Simulation summary

According to SevenNet-l3i5 (machine-learned potential), PtZrGe (space group F-43m, #216) has a shear modulus (Hill average) of 35.00 GPa, a Young's modulus (Hill average) of 97.27 GPa, an elastic constant C11 of 176.3 GPa, an elastic constant C12 of 132.1 GPa, an elastic constant C44 of 47.59 GPa and a Poisson's ratio (Hill average) of 0.390.
According to DFT-PBEsol, AlSb (space group F-43m) (+1.5% biaxial strain in the (001) plane) has a shear modulus (Hill average) of 28.91 GPa, a Young's modulus (Hill average) of 72.76 GPa, an energy relative to the unstrained cell of 3.289 meV/atom, a mean in-plane stress, positive in tension of 1.156 GPa and a Poisson's ratio (Hill average) of 0.259. In the lab, unstrained AlSb (F-43m) shows a shear modulus of 33 GPa (polycrystal, 298 K), a Young's modulus of 83 GPa (polycrystal, 298 K) and a Poisson's ratio of 0.26 (polycrystal, 298 K).
According to PET-OMAD-S (machine-learned potential), AlB2-type scandium diboride has a shear modulus (Hill average) of 181.2 GPa, a Young's modulus (Hill average) of 405.8 GPa, an elastic constant C11 of 472.1 GPa, an elastic constant C12 of 53.68 GPa, an elastic constant C13 of 60.22 GPa and an elastic constant C33 of 328.7 GPa. Experiment gives it a Young's modulus of 480 GPa (experiment quoted from Levchenko et al.).
At the PET-OMat-S (machine-learned potential) level, Al5AgMoW (space group P4/mmm, #123) shows a shear modulus (Hill average) of 86.71 GPa, a Young's modulus (Hill average) of 216.6 GPa, an elastic constant C11 of 233.0 GPa, an elastic constant C12 of 130.7 GPa, an elastic constant C13 of 80.50 GPa and an elastic constant C33 of 247.5 GPa.
At the DFT-PBEsol level, calcite-type lutetium borate shows a shear modulus (Hill average) of 66.10 GPa, a Young's modulus (Hill average) of 173.7 GPa, an elastic constant C11 of 294.8 GPa, an elastic constant C12 of 126.8 GPa and an elastic constant C13 of 111.2 GPa.
At the PET-OMat-S (machine-learned potential) level, TiZr2HfN4 (space group P4/mmm, #123) shows a shear modulus (Hill average) of 133.6 GPa, a Young's modulus (Hill average) of 339.1 GPa, an elastic constant C11 of 497.8 GPa, an elastic constant C12 of 119.9 GPa, an elastic constant C13 of 118.0 GPa and an elastic constant C33 of 497.4 GPa.
According to SevenNet-l3i5 (machine-learned potential), ZrHfCO (space group P3m1, #156) has a shear modulus (Hill average) of 63.28 GPa, a Young's modulus (Hill average) of 172.3 GPa, an elastic constant C11 of 321.4 GPa, an elastic constant C12 of 145.2 GPa, an elastic constant C13 of 149.6 GPa and an elastic constant C33 of 340.6 GPa.
According to PET-OMAD-S (machine-learned potential), Sc3ZrN4 (space group Pm-3m, #221) has a shear modulus (Hill average) of 173.0 GPa, a Young's modulus (Hill average) of 405.9 GPa, a highest zone-centre vibration of the computed cell of 535.8 cm⁻¹, an energy of mixing from ZrN and ScN in the Fm-3m structure of -37.76 meV/atom, a Poisson's ratio (Hill average) of 0.173 and a longitudinal speed of sound in a polycrystal of 9.172 km/s.
At the PET-OMAD-S (machine-learned potential) level, half-Heusler PdLuSb shows a shear modulus (Hill average) of 40.64 GPa, a Young's modulus (Hill average) of 106.0 GPa, an elastic constant C11 of 146.5 GPa, an elastic constant C12 of 62.15 GPa, an elastic constant C44 of 39.64 GPa and a Poisson's ratio (Hill average) of 0.304.
According to DFT-PBEsol, wurtzite SiGe (space group P63mc, #186) (+1.2% equibiaxial strain in (0001)) has a shear modulus (Hill average) of 55.96 GPa, a Young's modulus (Hill average) of 134.3 GPa, an elastic constant C11 of 156.4 GPa, an elastic constant C12 of 38.10 GPa and an elastic constant C13 of 24.49 GPa.
According to PET-OMAD-S (machine-learned potential), Nb2TaB6 (space group R-3m, #166) has a shear modulus (Hill average) of 186.3 GPa, a Young's modulus (Hill average) of 450.5 GPa, a highest zone-centre vibration of the computed cell of 778.0 cm⁻¹, an energy of mixing from TaB2 and NbB2 in the P6/mmm structure of -4.716 meV/atom, a Poisson's ratio (Hill average) of 0.209 and a longitudinal speed of sound in a polycrystal of 7.601 km/s.
At the DFT-PBEsol level, indium phosphide (uniaxial [111] strain of -1%) shows a shear modulus (Hill average) of 32.28 GPa, a Young's modulus (Hill average) of 83.73 GPa, an energy relative to the unstrained cell of 0.909 meV/atom, a uniaxial stress, positive in tension of -1.087 GPa and a Poisson's ratio (Hill average) of 0.297. As measured, unstrained InP (F-43m) has a shear modulus of 34 GPa and a Poisson's ratio of 0.292 (isotropic average of measured elastic constants). As measured, unstrained InP (zincblende, F-43m) has a Young's modulus of 92 GPa (single crystal, 300 K, any direction within (111) plane, derived from measured elastic constants, ultrasound velocity).
At the DFT (LDA) level, alpha-aluminum hydride (P = 3 GPa) shows a shear modulus (Hill average) of 56.45 GPa, a Young's modulus (Hill average) of 127.0 GPa, an elastic constant C11 of 118.9 GPa, an elastic constant C12 of 4.53 GPa and an elastic constant C13 of 30.73 GPa.
At the MACE-MPA-0 (machine-learned potential) level, AlIrRhTi (space group P4mm, #99) (remark: doubtful: the cell is unstable against strain in DFT) shows a shear modulus (Hill average) of 50.07 GPa, a Young's modulus (Hill average) of 139.5 GPa, an elastic constant C11 of 227.6 GPa, an elastic constant C12 of 197.8 GPa, an elastic constant C13 of 216.0 GPa and an elastic constant C33 of 276.2 GPa.
At the EAM (force field) level, Al5Ag (space group P2/m, #10) shows a shear modulus (Hill average) of 27.10 GPa, a Young's modulus (Hill average) of 73.95 GPa, a Poisson's ratio (Hill average) of 0.364, a longitudinal speed of sound in a polycrystal of 5.608 km/s, a transverse speed of sound in a polycrystal of 2.591 km/s and an elastic Debye temperature of 340.4 K.
At the PET-OMAD-S (machine-learned potential) level, geversite (platinum diantimonide) shows a shear modulus (Hill average) of 51.29 GPa, a Young's modulus (Hill average) of 132.7 GPa, an elastic constant C11 of 184.3 GPa, an elastic constant C12 of 68.15 GPa, an elastic constant C44 of 47.20 GPa and a Poisson's ratio (Hill average) of 0.293. When PtSb2 (Pa-3) is measured, the C11 is 260 GPa (pyrite, single crystal, 298 K, ultrasonic pulse-echo), the C12 is 68 GPa (pyrite, single crystal, 298 K, ultrasonic pulse-echo) and the C44 is 59 GPa (pyrite, single crystal, 298 K, ultrasonic pulse-echo).